Computed values

Calculations on monoclinic gallium oxide with SevenNet-l3i5 (machine-learned potential) yield a formation energy of -1.85 eV per atom. Measurements on it find a formation enthalpy of -1090 kJ/mol.
With GGA-PBEsol, we obtain for neutral titanium on the hafnium site (next to 3 C and 3 N) in Ti3Hf2CN4 (R3m, No. 160) (supercell size: 40 atoms) a density of states within about 0.4 eV of the Fermi level of 0.349 states/eV per atom.
Calculations on Nb4CN (P21/m, No. 11) with GGA-PBEsol yield an elastic Debye temperature of 535.1 K.
With LDA, we obtain for the (100) ordered Ta0.5Nb0.5As0.5P0.5 surface (Imm2, No. 44) (d_slab = 6.7 Å) a surface energy of 2.79 J/m².
With SevenNet-0 (machine-learned potential), we obtain for Sc2CaCO2 (I4/mmm, No. 139) a formation energy of -2.07 eV per atom.
With MS2, we obtain for the (11-20) BAlN2 surface (P3m1, No. 156) (d_slab = 5.7 Å) an electron affinity of 2.60 eV.
With AM05, we obtain for the (001) rock-salt potassium chloride surface (Fm-3m, No. 225) (d_slab = 9.4 Å) (remark: doubtful) an electron affinity of 2.57 eV. In experiments on KCl (Fm-3m), the electron affinity is 0.4 eV.
Calculations on Ni2Co2MoV (C2, No. 5) with GGA-PBE yield a formation energy of -0.09 eV per atom.
With r²SCAN, we obtain for the (0001) facet of tin dioxide (SnO2) (P3221, No. 154) (d_slab = 6.4 Å) an ionization energy of 8.43 eV. Experiment gives SnO2 (rutile, P42/mnm) an ionisation energy of 8.5 eV.
With HSE, we obtain for the (010) Sb2SeTe2 surface (Cm, No. 8) (d_slab = 8.4 Å) a theoretical band gap of 1.43 eV. As measured, bulk Sb2SeTe2 (R-3m) has a band gap of 0.34 eV (296 K, optical transmission).
With GGA-PBE, we obtain for the (10-11) hexagonal close-packed rhodium surface (d_slab = 6.2 Å) a density of states within about 0.2 eV of the Fermi level of 1.857 states/eV per atom.
With GGA-PBE, we obtain for the (010) AuCoSi2 surface (Pmn21, No. 31) (d_slab = 5.5 Å) a density of states within about 0.2 eV of the Fermi level of 0.757 states/eV per atom.
Calculations on SrPbCl4 (R-3m) with GGA-PBE yield a formation energy of -1.87 eV per atom.
With rSCAN, we obtain for Bi substituting for Pb in PbCdS2 (R-3m) (1 in 7) (remark: doubtful: it includes the strain energy of another functional's geometry) a substitution energy of 1.50 eV.
Calculations on GeSSe (Cc, No. 9) with GGA-PBEsol yield a bulk modulus of 20 GPa.
Calculations on the (11-20) ordered GaAs0.5Sb0.5 surface (P3m1, No. 156) (d_slab = 6.3 Å) with r²SCAN yield a surface energy of 0.53 J/m².
With GGA-PBEsol, we obtain for an isolated sheet of ReMoW2S8 (Pm, No. 6) (2 monolayers) a work function of 4.11 eV.
With PW91, we obtain for tin replacing gallium in ordered Ga0.5Al1.5O3 (R3, No. 146) (1-in-4 replacement) a net spin moment of the cell of 0.926 μB and a largest spin moment on one atom of 0.256 μB.
With r²SCAN, we obtain for the (100) Ni5Pd surface (C2/m, No. 12) (d_slab = 3.8 Å) a theoretical band gap of 0.00 eV.
Calculations on TaMo2SbN2 (P4mm) with PET-OMAD-S (machine-learned potential) (remark: doubtful: the cell is unstable against strain in DFT) yield a shear modulus (Hill average) of 73.61 GPa, a Young's modulus (Hill average) of 199.5 GPa, an elastic constant C11 of 403.0 GPa, an elastic constant C12 of 170.3 GPa, an elastic constant C13 of 158.6 GPa and an elastic constant C33 of 306.4 GPa.
With PET-MAD-S 1.6 (machine-learned potential), we obtain for a neutral Ir-on-Ge antisite in Ir4SiGe3 (R3) (32-atom cell, from the pure elements) a formation energy of 1.54 eV.
Calculations on a (100)-cut slab of tin antimonide (SnSb) (thickness ≈ 15 Å, Si substituted for the outermost Sn) with WC (remark: doubtful) yield a density of states within about 0.2 eV of the Fermi level of 0.376 states/eV per atom.
Calculations on neutral lithium in an interstitial position in 4H-germanium (32-atom cell, chemical potentials of the pure elements) with GGA-PBEsol (remark: doubtful: it includes the strain energy of another functional's geometry) yield a formation energy of -0.10 eV.
Calculations on an isolated sheet of bulk Janus 3R-MoSSe (4 monolayers) with PBE+D3(BJ) (remark: doubtful) yield a work function of 5.75 eV.